Computed values

We ran PET-OMat-S (machine-learned potential) on ZnSe [P63mc] and found that its mean atomic volume is 23.6 Å3/atom. In the lab, ZnSe (F-43m) shows a volume of 22.55 Å³/atom (diffraction).
When Sn4SSe2Te [#6] is calculated with rev-vdW-DF2, the mean atomic volume is 28.1 Å3/atom.
We ran MACE-MPA-0 (machine-learned potential) on the Ru-Ni-Cu compound Ru2NiCu3 [#164] and found that its mean atomic volume is 12.6 Å3/atom.
We ran PET-OMat-S (machine-learned potential) on Co6PtNi [P-6m2] and found that its mean atomic volume is 11.5 Å3/atom.
When Heusler MnCo2Si is calculated with DFT (r2SCAN), the mean atomic volume is 11.0 Å3/atom. As measured, it has a volume of 11.09 Å³/atom (diffraction).
We ran rVV10 on ScB3N4 [#44] and found that its mean atomic volume is 9.7 Å3/atom.
When the lead tin sulfide PbSn4S5 [#139] ((001)-plane biaxial strain: +1.6%) is calculated with MACE-MPA-0 (machine-learned potential), the mean atomic volume is 26.2 Å3/atom.
When the strontium cadmium phosphide SrCd2P2 [#164] is calculated with DFT (PBE), the mean atomic volume is 24.7 Å3/atom.